DFT results

TmS in No. 225; r2SCAN, from the Fermi surface; ⟨ħω_p⟩: 7.33 eV
InVO4 in Cmcm; r2SCAN+rVV10; magnetization M: 0.00 Bohr magnetons per atom
Li$_{3}$Al$_{4}$AsS$_{6}$ in No. 146; r2SCAN; bulk elastic modulus: 53 GPa
TaBO$_{4}$ in No. 88; r2SCAN; theoretical band-gap energy: 3.60 eV
MgPtO$_{3}$(001) in No. 12; r2SCAN; E$_{surf}$: 0.98 J/m²
La2Ni2In in P4/mbm; r2SCAN; density: 7.52 g/cm³; ΔE vs. competing phases: 16 meV/atom; E$_{coh}$ per atom: 4.35 eV per atom; DOS at E$_{F}$: 0.68 per eV per atom
Na2SO3 in P-3; HSE06+D3; cell volume per atom: 12.5 A^3/atom [observed: volume 13.10 Å³/atom (diffraction)]
TaIrSn in F-43m, temperature: 300; HSE06; lattice thermal conductivity along the most conductive direction at 300 K from the Boltzmann transport equation with HSE06: 23.31 W/(m K); Tr(κ$_{L}$)/3 of the isotope-pure crystal at 300 K from the phonon Boltzmann equation with HSE06: 23.80 W/(m K); relative contribution of four-phonon processes to the scattering of heat-carrying modes at 300 K, from the Boltzmann transport equation with HSE06: 5.0 %; phonon MFP at 50% of cumulative κ$_{L}$ at 300 K from the HSE06 Boltzmann transport equation: 68.5 nm; a-axis lattice thermal conductivity at 300 K (BTE, HSE06): 23.31 W/(m K); κ$_{ph}$,b (300 K, HSE06 BTE): 23.31 W/(m K)